Computed values

Formula	Space group	System	Theory	Remark	Result	lab value
Cu3Au-type Pt3Sn	-	ε_biax = -2.25% in the (110) plane	PET-OMAD-S (machine-learned potential)	-	strain energy E_s 12.89 meV atom⁻¹; mean in-plane stress (negative in compression) -5.326 GPa	-
HfRuCoNi	F-43m	-	PBE+rVV10L	-	mean atomic volume 14.1 Å^3/atom	-
B2 CsBr	-	ε_biax = -1.2% in the (110) plane	PBEsol	without LO-TO splitting	highest Γ-point phonon frequency 78 cm⁻¹	unstrained CsBr (Pm-3m): highest zone-centre phonon = 76.39 cm⁻¹ (measured phonon dispersion)
antifluorite Rb2S	-	-	PBE	-	bulk modulus K 16 GPa	-